Simulation summary

crystal & space group & case & experiment & method & remark & theoretical band gap [eV] \\
\hline
A15 IrV3 & Pm-3n & - & band gap = 0 eV (A15, a metal, no gap) & r²SCAN & - & 0.00 \\
CoPt4 & I4/mmm & AFM, alternating (001) planes & - & LDA+SOC & - & 0.00 \\
B2Ta3 & P4/mbm & -4.5% (110) biaxial strain & - & HSE06 & - & 0.00 \\
SiTe2 (silicon ditelluride) & P21/c & - & - & mTASK & - & 2.08 \\
CaFe3O4 & Pm-3m & FM configuration & - & PBEsol & - & 0.00 \\
BiCuIn2 & R3m & +1.2% (0001) biaxial strain & - & PBEsol & - & 0.00 \\
AgScSe2 & P212121 & - & - & mTASK & - & 1.69 \\
CdCr2Se4 (cadmium selenochromite) & Fd-3m & lattice parameters set to CdCr2S4 values & unstrained CdCr2Se4 (spinel, Fd-3m): optical gap = 1.35 eV (190 K, optical absorption edge) & BLYP & - & 0.00 \\
As2C2F12N2Te4 & P21/c & at a pressure of 4 GPa & - & HSE06+D3(BJ) & - & 1.92 \\
CoSb2-type iridium dinitride & - & - & - & HSE06 & - & 1.08 \\
CoAl3 & P63/mmc & - & - & HSE12s & - & 0.00 \\
CsRbNiC2 & P-6m2 & on the lattice of CsRbPtC2 & - & HSE06 & - & 1.87 \\
Pb2ZrSnO6 & P4mm & on the lattice of Pb2ZrTiO6 & - & HSEsol & - & 3.37 \\
CsF10P2Rb3 & Pmm2 & - & - & PBEsol & - & 4.53 \\
Cu3PSe4 (copper selenophosphate) & Pmn21 & - & optical gap = 1.4 eV (at room temperature, by diffuse reflectance, on a powder) & OFR2 & doubtful: the gap is so narrow that the bands may be crossed or inverted & 0.06 \\
O12Sn3SrTi4 & Amm2 & - & - & HSE06 & - & 2.37 \\